Co4Ni (Immm, orthorhombic)
functional: BEEF-vdW
DOS within ~0.2 eV of E_F: 1.163 states/eV per atom
DOS spin polarization near E_F: -75.56 %
maximum local spin moment: 1.721 μ_B

Ta4Mo3 (C2/m, monoclinic), +1% (001) biaxial strain
functional: SOGGA11
DOS within ~0.2 eV of E_F: 0.691 states/eV per atom
strain energy: 3.240 meV/atom
mean in-plane stress (negative in compression): 3.305 GPa

CoPdSi4 (R-3m, rhombohedral)
functional: RPA@r²SCAN
formation energy from the elements: -0.23 eV/atom

Zr6InSi (P-6m2)
functional: vdW-DF3-opt2
remark: doubtful: it includes the strain energy of another functional's geometry
formation energy from the elements: -0.30 eV/atom

TaMnPt6 (P4/mmm)
functional: PBEsol+DMFT
largest persistent d-electron local moment in the paramagnet: 4.081 μ_B
max. d-shell μ_inst: 4.160 μ_B

BaPtGe (P213), -1% biaxial strain in the (001) plane
functional: r2SCAN
mean atomic volume: 25.9 Å3/atom
measured: unstrained BaPtGe (P213): volume = 25.59 Å³/atom (diffraction)

GdNiGa4Ge2 (R-3m)
functional: PBEsol
DOS within ~0.2 eV of E_F: 0.221 states/eV per atom
DOS spin polarization near E_F: 8.03 %
maximum local spin moment: 6.765 μ_B

MnRuCl6 (C2/m)
functional: r²SCAN+rVV10
DOS within ~0.2 eV of E_F: 0.312 states/eV per atom
DOS spin polarization near E_F: -8.52 %
maximum local spin moment: 4.435 μ_B

CeBr3 (Cmcm, orthorhombic)
functional: TASK
magnetization M: 0.25 μ_B/atom

AgAlSe2 (Amm2, orthorhombic)
functional: PET-OMat-S (machine-learned potential)
formation energy from the elements: -0.49 eV/atom

SrSn3Ti4O12 (Amm2)
functional: HSE12
calculated lowest direct bandgap: 2.737 eV

In6AlAs6P (R3m), -1% biaxial strain in the (0001) plane
functional: HSE06
mean atomic volume: 26.7 Å3/atom

Al3Se4 (R-3m, rhombohedral)
functional: r2SCAN
calculated E_gap: 0.00 eV

LaNi2N4 (I41/a, tetragonal)
functional: PBEsol
mean atomic volume: 11.2 Å3/atom

SrSnTeO6 (P312, trigonal)
functional: GW (G0W0 from LDA)
calculated E_gap: 5.02 eV

ZrGeO4 (R-3m)
functional: PBEsol
formation energy from the elements: -2.27 eV/atom

WPd4 (I4/m, tetragonal)
functional: EV93
remark: doubtful: the average over energy may be far from the value at the Fermi level itself, and can even change the other way
DOS within ~0.2 eV of E_F: 0.750 states/eV per atom

cubic ZrO2 (Fm-3m)
functional: HSE06+BSE
n(589 nm) with excitonic effects: 2.366
measured: refractive index = 2.15 (cubic, probably yttria-stabilised)

brookite (TiO2), sheared by +3.38% between the [001] and [010] axes
functional: HSE06
calculated lowest direct bandgap: 3.840 eV
measured: unstrained TiO2 (brookite, Pbca): band gap = 3.14 eV

alpha-Ta2C (P-3m1), -1.5% biaxial strain in the (10-10) plane
functional: v2-sregTM
DOS within ~0.2 eV of E_F: 0.242 states/eV per atom

Ta6PtAl (Pm-3, cubic)
functional: LDA
DOS within ~0.2 eV of E_F: 1.276 states/eV per atom

K2TaBr6 (Fm-3m)
functional: PET-MAD-S 1.6 (machine-learned potential)
mean atomic volume: 31.7 Å3/atom

C7H7NO2S4 (P21/c, monoclinic), under an applied pressure of 2 GPa
functional: HSE06+D3
effective mass of electrons: 2.62 m_e

CaCo2As2 (I4/mmm, tetragonal)
functional: HISS
mean atomic volume: 15.9 Å3/atom

LaRhPdSbAs (P4/nmm, tetragonal), -1.5% (001) biaxial strain
functional: r2SCAN
calculated E_gap: 0.00 eV

Co5Ni (Cmmm, orthorhombic), uniaxial strain ε = +1.6% along [100]
functional: PBEsol
DOS within ~0.2 eV of E_F: 1.104 states/eV per atom
DOS spin polarization near E_F: -72.81 %
maximum local spin moment: 1.687 μ_B
strain energy: 1.547 meV/atom
uniaxial stress (+ tensile, − compressive): 2.935 GPa

V5MoRu4 (P4/mmm, tetragonal)
functional: rev-vdW-DF2
formation energy from the elements: -0.22 eV/atom

LaIrAl6 (P4/mmm, tetragonal)
functional: HSE06
DOS within ~0.2 eV of E_F: 0.261 states/eV per atom

Li3NbS2Se2 (Cmm2, orthorhombic), +1.6% biaxial strain parallel to (100), zero out-of-plane strain
functional: HSE06
calculated lowest direct bandgap: 3.761 eV

Ti2W10Al3Cu (Fmm2), +3% biaxial strain in the (001) plane
functional: PBEsol+DMFT
largest persistent d-electron local moment in the paramagnet: 0.102 μ_B
max. d-shell μ_inst: 1.594 μ_B
m*/m_band: 1.025

Fe3Co4Si (P4/mmm, tetragonal)
functional: TM
DOS within ~0.2 eV of E_F: 0.658 states/eV per atom
DOS spin polarization near E_F: -46.52 %
maximum local spin moment: 2.833 μ_B

Sc3SbIn2F14 (Imm2, orthorhombic), under an applied pressure of 15 GPa
functional: CHGNet 0.3.0 (machine-learned potential)
mean atomic volume: 13.2 Å3/atom